Calculated properties

CHGNet 0.3.0 (machine-learned potential) run on Nb1 O5 Ta1 (space group P2/m, #10), -1.5% biaxial strain in the (100) plane finished: volume = 17.8 Å³ per atom
PET-OMAD-S (machine-learned potential) run on Au8 Hf1 Sb4 Sr1 (space group C2/m, #12) (remark: without LO-TO splitting) finished: highest zone-center phonon frequency = 152 cm⁻¹
DFT (PBE) run on Ca2HfRuO6 (space group P4/mmm), on the lattice of Sr2HfRuO6 (remark: doubtful) finished: density of states within about 0.2 eV of the Fermi level = 0.248 states/eV per atom, spin polarisation near the Fermi level = -67.62 %, largest spin moment on one atom = 1.484 μB
DFT (PBEsol) run on ordered Sc0.75Al0.25N (space group R-3m, #166), +1% uniaxial strain along [11-20] finished: volume = 10.5 Å³ per atom
PBE+SOC run on LiIrGa2 (space group Fm-3m) finished: density of states within about 0.2 eV of the Fermi level = 0.420 states/eV per atom, mean Fermi velocity = 7.240 10⁵ m/s
DFT (PBE) run on simple cubic germanium (space group Pm-3m, #221) finished: elastic constant C44 = 11.71 GPa, Poisson's ratio (Hill average) = 0.345, longitudinal speed of sound in a polycrystal = 4.061 km/s, transverse speed of sound in a polycrystal = 1.977 km/s, elastic Debye temperature = 244.1 K [measured: Ge (Fd-3m): Poisson's ratio 0.278 (close to -s12/s11, cube-axis value), longitudinal speed of sound 5400 m/s, transverse speed of sound 3.26 km/s; Ge (diamond, Fd-3m): Debye temperature 360 K (mean value)]
PET-OMat-S+D3(BJ) (machine-learned potential) run on S1 Se1 Sn1 (space group P-3m1, #164) finished: shear modulus (Hill average) = 16.72 GPa, Young's modulus (Hill average) = 41.83 GPa, elastic constant C11 = 103.8 GPa, elastic constant C12 = 33.78 GPa, elastic constant C13 = 12.67 GPa, elastic constant C33 = 18.32 GPa
DFT (r2SCAN) run on F1 H6 Na1 O6 Te1 (space group R3, #146), -2.4% uniaxial strain along [0001] finished: mean electron effective mass = 0.73 electron masses
DFT-LDA run on Zr3N4 (zirconium(IV) nitride) (space group I-43d, #220) finished: formation energy = -1.66 eV per atom
DFT-LDA run on Cd1 Mg1 O6 Sn2 (space group R3, #146) finished: theoretical smallest direct gap = 1.786 eV
DFT (PBEsol) run on ordered In1.5Al0.5O3 (space group R3, #146) (remark: doubtful: it includes the strain energy of another functional's geometry) finished: formation energy = -1.95 eV per atom
GFN1-xTB (tight binding) run on Ag (silver) finished: shear modulus (Hill average) = 21.97 GPa, Young's modulus (Hill average) = 61.87 GPa, elastic constant C11 = 130.5 GPa, elastic constant C12 = 103.2 GPa, elastic constant C44 = 30.20 GPa, Poisson's ratio (Hill average) = 0.408 [measured: shear modulus 27 GPa (approximate), Young's modulus 83 GPa (polycrystal, annealed, commercial purity), C11 124 GPa (A1, single crystal, 298 K, adiabatic), C12 92 GPa (cubic, 298 K), C44 45.4 GPa (cubic, 298 K), Poisson's ratio 0.367 (isotropic)]
DFT (r2SCAN) run on C2 V1 W1 (space group Pmm2, #25) finished: formation energy = -0.16 eV per atom
LDA (VWN) run on BaO (space group P4/nmm) (remark: doubtful) finished: hole mass (harmonic mean over directions) = 1.612 m_e
DFT (PBEsol) run on B11 TiCu, +1.5% uniaxial strain along [110], other dimensions held finished: density of states within about 0.2 eV of the Fermi level = 0.608 states/eV per atom, mean Fermi velocity = 3.851 10⁵ m/s, energy relative to the unstrained cell = 1.774 meV/atom
DFT (r2SCAN) run on cubic perovskite cesium lead bromide finished: hole mass (harmonic mean over directions) = 0.178 m_e [measured: CsPbBr3 (Pnma): hole mass 0.26 m_e (angle-resolved photoelectron spectroscopy)]
DFT (PBEsol) run on C1 Ge3 Hf1 Si3 (space group Pmm2, #25), -1% biaxial strain in the (100) plane finished: volume = 19.0 Å³ per atom
DFT-LDA run on Ni1 Ru1 (space group Pm-3m, #221) finished: density of states within about 0.2 eV of the Fermi level = 1.111 states/eV per atom, mean Fermi velocity = 4.193 10⁵ m/s, energy relative to the P3m1 structure = 126.6 meV/atom
DFT (PBE) run on In4Ga3As7 (space group R3m), R3m order with 43% unlike pairs finished: formation energy = -0.26 eV per atom
PET-OMat-S (machine-learned potential) run on Hf2NP (space group R-3m) finished: formation energy = -1.40 eV per atom
HSE06@PBE run on Cd1 Mg1 O3 Zn1 (space group P3m1, #156), +1% biaxial strain in the (11-20) plane finished: theoretical smallest direct gap = 2.613 eV
DFT (PBE) run on Cu1 Ni4 Pd1 Sn2 (space group R-3m, #166) finished: density of states within about 0.2 eV of the Fermi level = 0.600 states/eV per atom
DFT (PBE) run on Ge1 Hf1 O8 Si1 Zr1 (space group I-4m2, #119), -1.5% uniaxial strain along [110] finished: lattice constant a = 6.682 Å, lattice constant c = 6.174 Å, density = 6.007 g/cm³, mean distance to the nearest neighbour = 1.772 Å, shortest distance from O to its first shell of neighbours = 1.648 Å, longest distance from O to its first shell of neighbours = 1.752 Å
DFT (r2SCAN) run on Ge1 Si7 Ta1 W3 (space group Cm, #8), +1.5% uniaxial strain along [010] finished: volume = 14.0 Å³ per atom